Simulation summary

Within GFN1-xTB (tight binding), Ga4PAs3 (space group No. 8) is found to have a cell volume per atom of 23.6 Å³ per atom.
Within PBE, Sn3SSe2 (space group No. 164) (at a pressure of 4.5 GPa) is found to have a cell volume per atom of 24.8 Å³ per atom.
Within AM05, 4H-SiC (P = 12 GPa, initial structure P63mc, form 1) is found to have a cell volume per atom of 9.9 Å³ per atom. Measurements on SiC (24-layer polytype, R3m) at ambient pressure find a volume of 10.37 Å³/atom (diffraction).
Within SevenNet-0 (machine-learned potential), awaruite (FeNi3) (+1% uniaxial deformation along [001]) is found to have a cell volume per atom of 11.1 Å³ per atom. When unstrained FeNi3 (Pm-3m) is measured, the volume is 11.14 Å³/atom (diffraction).
SnRuAs2 (space group R3m) was studied in PBEsol, where its cell volume per atom equals 23.6 Å³ per atom.
W2Ta2S3Se5 (space group No. 156) was studied in PBE+D3(BJ), where its cell volume per atom equals 19.6 Å³ per atom.
Within MACE-MPA-0 (machine-learned potential), YNbO4 (space group P2/c) is found to have a cell volume per atom of 12.7 Å³ per atom. Experimentally, YNbO4 (C2/c) has a volume of 12.22 Å³/atom (diffraction).
Within r2SCAN, SnWO5 (space group Pmc21) (-1% uniaxial strain along [001]) is found to have a cell volume per atom of 15.7 Å³ per atom.
Ca2SbVO6 (space group No. 87) was studied in PET-OMat-S (machine-learned potential), where its cell volume per atom equals 12.2 Å³ per atom.
Within PBEsol, L12 TaCo3 (space group No. 221) is found to have a cell volume per atom of 11.5 Å³ per atom. Experiment gives it a volume of 12.36 Å³/atom (diffraction).
Within PBEsol, NbTiO4 (space group No. 123) (+0.8% uniaxial deformation along [001]) is found to have a cell volume per atom of 9.7 Å³ per atom.
Within PBE+D3(BJ), TiPtS4 (space group No. 10) is found to have a cell volume per atom of 18.2 Å³ per atom.
Within SevenNet-0+D3(BJ) (machine-learned potential), NaYbS2 (space group No. 166) (+1% uniaxial deformation along [0001]) is found to have a cell volume per atom of 22.0 Å³ per atom. Experiment gives unstrained NaYbS2 (R-3m) a volume of 22.07 Å³/atom (diffraction).
ZrSnSSe3 (space group P3m1) (+1.2% biaxial strain in the (0001) plane) was studied in SevenNet-l3i5+D3(BJ) (machine-learned potential), where its cell volume per atom equals 25.0 Å³ per atom.
Within MACE-MPA-0 (machine-learned potential), Ta7NbC2N2 (space group Pm) (-3.6% biaxial strain in the (010) plane) is found to have a cell volume per atom of 13.1 Å³ per atom.
Within PET-OMAD-S (machine-learned potential), Al2TaVO8 (space group No. 3) is found to have a cell volume per atom of 9.6 Å³ per atom.
Within non-SCC DFTB (tight binding), SiO2 (space group No. 181) (+1.5% (0001) biaxial strain) is found to have a cell volume per atom of 13.2 Å³ per atom. When unstrained SiO2 (P6222) is measured, the volume is 13.23 Å³/atom (diffraction).
BaSnP2O8 (space group No. 12) was studied in PBE, where its cell volume per atom equals 14.7 Å³ per atom. Measurements on BaSnP2O8 (C2/m) find a volume of 14.13 Å³/atom (293 K, diffraction).
Within PW91, CuAlO2 (space group No. 160) is found to have a cell volume per atom of 11.5 Å³ per atom. Experimentally, CuAlO2 (R-3m) has a volume of 10.04 Å³/atom (diffraction).
CoFeB2 (space group Amm2) was studied in PBE, where its cell volume per atom equals 7.9 Å³ per atom.
Ga2CuIn (space group P4/mmm) was studied in LDA, where its cell volume per atom equals 16.7 Å³ per atom.
Within PET-OMat-S (machine-learned potential), Ba2CaOsO6 (space group Fm-3m) (at 3 GPa) is found to have a cell volume per atom of 14.7 Å³ per atom. As measured, Ba2CaOsO6 (Fm-3m) at ambient pressure has a volume of 14.60 Å³/atom (diffraction).
rock-salt ScBi (space group Fm-3m) (+0.5% uniaxial strain along [111]) was studied in PBEsol, where its cell volume per atom equals 26.2 Å³ per atom.
corundum-type In2O3 (space group R-3c) (-2% biaxial strain in the (0001) plane) was studied in PET-OMat-S+D3(BJ) (machine-learned potential), where its cell volume per atom equals 12.8 Å³ per atom. In experiments on unstrained In2O3 (R-3c), the volume is 12.61 Å³/atom (diffraction).
Within SevenNet-l3i5 (machine-learned potential), fluorite-type NiSi2 is found to have a cell volume per atom of 13.4 Å³ per atom. Measurements on it find a volume of 13.17 Å³/atom (diffraction).
KFeSe2 (space group C2/c) was studied in PET-OMat-S (machine-learned potential) (remark: not the ground state), where its cell volume per atom equals 27.9 Å³ per atom.
MgZnO2 (space group Fd-3m) was studied in PBEsol, where its cell volume per atom equals 9.5 Å³ per atom.
Within PET-OMat-S (machine-learned potential), ZrGa12 (space group Fm-3m) is found to have a cell volume per atom of 23.4 Å³ per atom.
Within rev-vdW-DF2, GeBr4 (space group No. 215) (+4.5% (001) biaxial strain) is found to have a cell volume per atom of 37.7 Å³ per atom. As measured, unstrained GeBr4 (P21/c) has a volume of 34.68 Å³/atom (93 K, diffraction).
Within RPBE, Zn3As2 (space group No. 224) (at a pressure of 1.5 GPa) is found to have a cell volume per atom of 21.0 Å³ per atom. Experiment gives Zn3As2 (Pn-3m) at ambient pressure a volume of 19.61 Å³/atom (diffraction).
Pb4S3Se (space group No. 166) (-2% (0001) biaxial strain) was studied in PET-OMat-S (machine-learned potential), where its cell volume per atom equals 27.3 Å³ per atom.
AlPb2TaO6 (space group No. 225) was studied in r2SCAN, where its cell volume per atom equals 12.1 Å³ per atom.